With BEEF-vdW, we obtain for Cr<sub>2</sub>Ta<sub>3</sub> (#139) (biaxial ε<sub>∥</sub> = +2.4%, (001) plane) a cell volume per atom of 16.0 Å³ per atom.
With DFT (LDA), we obtain for GeMn<sub>8</sub> (#139) (remark: doubtful: it includes the strain energy of another functional's geometry) a formation energy from the elements of -0.05 eV atom⁻¹.
With DFT-PBEsol, we obtain for Al<sub>2</sub>C<sub>2</sub>CrZr<sub>3</sub> (#156) a cell volume per atom of 15.4 Å³ per atom.
With r2SCAN+SOC, we obtain for Cl<sub>6</sub>GaW (#216) a cell volume per atom of 28.3 Å³ per atom.
Calculations on AuAg4In (Cmmm) with DFT-PBEsol yield a Debye temperature from elastic constants of 206.9 K.
Calculations on B<sub>2</sub>Fe<sub>2</sub>Hf (#139) (biaxial ε<sub>∥</sub> = -0.75%, (001) plane) with MACE-MPA-0 (machine-learned potential) yield a cell volume per atom of 10.3 Å³ per atom.
Calculations on Pd2Cu13 (P-1) with hybrid DFT (HSE06) yield a calculated energy band gap of 0.00 eV.
Calculations on NiRh<sub>2</sub>Ru<sub>7</sub> (#156) with hybrid DFT (HSE06) yield a calculated energy band gap of 0.00 eV.
With rev-vdW-DF2, we obtain for AsPb (#12) (under uniaxial strain of -1.5% in the [001] direction) a cell volume per atom of 30.3 Å³ per atom.
Calculations on Cl<sub>4</sub>CsK<sub>2</sub>Tl (#10) with DFT-PBEsol yield a hole effective mass (harmonic mean over directions) of 1.747 m_e, a VRH shear modulus G of 8.44 GPa, a polycrystalline Young's modulus (Hill) of 21.96 GPa, a median ħω of optical transitions of 8.626 eV and a polycrystalline Poisson's ratio ν (Hill average) of 0.301.
Calculations on Ag<sub>3</sub>Al<sub>3</sub>Co<sub>2</sub> (#123) (pressure: 5 GPa) with DFT (LDA) yield a calculated energy band gap of 0.00 eV.
With DFT (r2SCAN), we obtain for weberite-type La<sub>3</sub>NbO<sub>7</sub> (#62) (biaxial ε<sub>∥</sub> = +1.2%, (100) plane) a cell volume per atom of 15.4 Å³ per atom. Experiment gives unstrained La3NbO7 (Pnma) a volume of 14.94 Å³/atom (diffraction).
Calculations on Ca<sub>2</sub>O<sub>3</sub>Y (#164) with r2SCAN+D3(BJ)-ATM yield a cell volume per atom of 13.6 Å³ per atom.
Calculations on Cd<sub>2</sub>CoHgTe<sub>4</sub> (#25) with DFT (r2SCAN) yield a magnetic moment of 0.00 μB/atom.
With EAM (force field), we obtain for Ag<sub>2</sub>Al<sub>3</sub>Mo<sub>2</sub>Ni (#99) a lowest zone-center optical phonon frequency (negative if imaginary) of 93.16 cm⁻¹.
Calculations on Nb8Al (C2/m) with DFT (r2SCAN) yield a mass per unit volume of 7.996 g/cm^3, a mean nearest-neighbour distance of 2.825 Å, a cell parameter a of 10.32 Å, a b of 9.773 Å, a cell length c of 3.353 Å and a cell angle beta (conventional cell) of 108.9 deg.
Calculations on Ga3AlPBi3 (Pmm2) with DFT (r2SCAN) yield a cell volume per atom of 28.7 Å³ per atom.
Calculations on Ag<sub>2</sub>Al<sub>2</sub>STe<sub>3</sub> (#7) (P1 atomic arrangement with 42% mixed pairs) with PBEsol+D3(BJ) (remark: doubtful: it includes the strain energy of another functional's geometry) yield a formation energy from the elements of -0.29 eV atom⁻¹.
Calculations on C<sub>24</sub>H<sub>14</sub>N<sub>2</sub>O<sub>2</sub>Te<sub>2</sub> (#14) with r2SCAN+D3(BJ) yield a cell volume per atom of 10.8 Å³ per atom.
Calculations on AuMnPd<sub>2</sub> (#225) with DFT (LDA) yield a cell volume per atom of 14.7 Å³ per atom.
With PBEsol+SOC, we obtain for B<sub>2</sub>Fe<sub>2</sub>Mn (#127) a magnetic moment of 0.93 μB/atom.
Calculations on AuF<sub>6</sub>KNaRb (#216) with SOGGA yield a formation energy from the elements of -2.00 eV atom⁻¹.
With DFT-PBEsol, we obtain for BaMgP<sub>2</sub>Zn<sub>5</sub> (#123) a calculated energy band gap of 0.00 eV.
With DFT (r2SCAN), we obtain for δ-AuSn (under uniaxial strain of +1.5% in the [0001] direction) a D(E) averaged from about 0.2 eV below to about 0.2 eV above E<sub>F</sub> of 0.322 states/eV per atom and a ⟨v<sub>F</sub>⟩ of 11.97 10⁵ m/s.
Calculations on Br<sub>2</sub>I<sub>2</sub>Na<sub>2</sub>Zn (#1) with hybrid DFT (HSE06) (remark: without LO-TO splitting) yield a highest-frequency Γ mode without LO–TO splitting of 200 cm⁻¹.
With DFT-PBEsol, we obtain for GeV<sub>5</sub> (#189) a lowest zone-center optical phonon frequency (negative if imaginary) of -74.62 cm⁻¹.
With DFT-PBEsol, we obtain for In2PdAu3Sn3 (P3m1) a D(E) averaged from about 0.2 eV below to about 0.2 eV above E<sub>F</sub> of 0.351 states/eV per atom.
Calculations on stannite Cu<sub>2</sub>GeSe<sub>4</sub>Zn (biaxial ε<sub>∥</sub> = -1%, (100) plane) with CAM-B3LYP yield a cell volume per atom of 22.1 Å³ per atom. In the lab, unstrained Cu2GeSe4Zn (I-42m) shows a volume of 21.73 Å³/atom (diffraction).
With PET-OMat-S (machine-learned potential), we obtain for Ba2CoPtN (P4/mmm) (remark: not the ground state) a single-crystal elastic constant C44 of 15.64 GPa, a polycrystalline Poisson's ratio ν (Hill average) of 0.307, a speed of sound (longitudinal, polycrystalline) of 3.695 km/s, an isotropic aggregate V<sub>S</sub> of 1.950 km/s and a Debye temperature from elastic constants of 227.1 K.
Calculations on CeGa<sub>3</sub>Ir (#107) with hybrid DFT (HSE06) (remark: doubtful: the cells may be in different spin or electronic states, so their differences needn't come from the stated change) yield a formation energy from the elements of -0.71 eV atom⁻¹.
Calculations on C<sub>4</sub>H<sub>4</sub>TlI<sub>3</sub>N<sub>2</sub> (#2) (under uniaxial strain of -1.5% in the [010] direction) with rVV10 (remark: doubtful) yield a hole effective mass (harmonic mean over directions) of 3.227 m_e.
With DFT-PBEsol, we obtain for AlRh<sub>4</sub>Ti<sub>5</sub> (#123) (keeping the Ti<sub>5</sub>Mo<sub>4</sub>Al lattice) an optical reflectivity at a wavelength of 589 nm of 48.25 %, a n at 589 nm of 3.510, an absorption index k at 589 nm of 2.606, a n at 193 nm of 0.889 and an absorption index k at 193 nm of 2.551.